Calculated properties

Formula  Symmetry  Case  Method  Remark  Result  observed
LiMg4S4Cl  I4/mmm, #139  -  r2SCAN+rVV10  -  E_form -1.8 eV per atom  -
Cu17AlP9  I-4m2, #119  -  r2SCAN  -  E_form -0.1 eV per atom  -
Hf6ON2  P-31m, #162  -  r2SCAN  -  magnetic moment per atom 0.0 μ_B/atom  -
K8Na7RuC16  Pm  -  r2SCAN  -  E_form 0.2 eV per atom  -
InSbS  P3m1, #156  -  r2SCAN+rVV10  -  E_form -0.4 eV per atom  -
Mg20Sb13  R-3m, #166  element: Sb  r2SCAN+rVV10, calibrated  -  δ_IS(¹²¹Sb) 1.09 mm/s  -
antiperovskite Sr3SnO  -  -  HSE06 with spin-orbit coupling  -  decrease in the HSE06 bandgap on including SOC 0.16 eV  -
Ba18Bi11O44(PO4)  P1, #1  -  r2SCAN  -  density ρ 6.64 g/cc; E_hull (compound itself excluded from the hull) 78 meV per atom; E_coh 4.62 eV per atom  -
Co7Al  Fm-3m, #225  (211)-oriented surface  r2SCAN  -  surface energy γ 2.5 J m⁻²  -
Hf3CO4  R-3m  (0001) surface  r2SCAN  -  surface energy γ 0.7 J m⁻²  -
MgMn3Mo4O16  C2/m, #12  -  r2SCAN+U  -  modulus of rigidity (G) 35 GPa; E 88 GPa  -
Na2NiSnO4  P2/c, #13  -  r2SCAN+U  -  modulus of rigidity (G) 72 GPa; E 179 GPa  -
ordered Hf0.25Ti0.75N  I4/mmm, #139  -  r2SCAN  -  incompressibility 286 GPa  -
HfNi3Cu2  R3m, #160  (02-21)-oriented surface, NSP calculation  r2SCAN  -  surface energy γ 2.3 J m⁻²  -
TiReSi4  P4/mmm, #123  -  r2SCAN  -  E_form -0.4 eV per atom  -
Mo3NiPt2  Pmmn, #59  (100)-oriented surface, NSP calculation  r2SCAN  -  surface energy γ 2.5 J m⁻²  -
TbNiGa4  Cmcm, #63  -  r2SCAN  -  density ρ 8.18 g/cc; E_hull (compound itself excluded from the hull) 4 meV per atom; N(E_F) 0.30 per eV per atom  -
PbLu6Bi9Te24  Cm, #8  -  r2SCAN+rVV10  -  density ρ 7.52 g/cc; E_hull (compound itself excluded from the hull) 35 meV per atom; E_coh 3.56 eV per atom; N(E_F) 0.18 per eV per atom  -
SmBr2F  R3m, #160  -  rev-vdW-DF2  4f moments left out  magnetic moment per atom 0.0 μ_B/atom  -
SnO(SO4)  Pnma  gap: HSE06, wavelength: 589, thickness: 500  an independent-particle absorption spectrum (r2SCAN, shifted to HSE06's gap)  -  calculated blueshift of the optical absorption onset from the electronic band gap 0.52 eV; index of refraction at 589 nm 1.70; birefringence at 589 nm 0.039  -
Sc18Sn4N17  P-3m1, #164  -  r2SCAN+rVV10  -  E_form -2.0 eV per atom  -
Ba2YAlO5  P21/m, #11  -  r2SCAN  -  cell volume per atom 16 Å³/atom  -
infinite-layer SrFeO2  -  -  r2SCAN+U  -  cell volume per atom 14 Å³/atom  volume = 13.84 Å³/atom (diffraction)
zincblende silicon carbide  -  -  DD-r2SCANH  -  smallest vertical gap relative to the band gap E_g, both from DD-r2SCANH 3.50 eV  -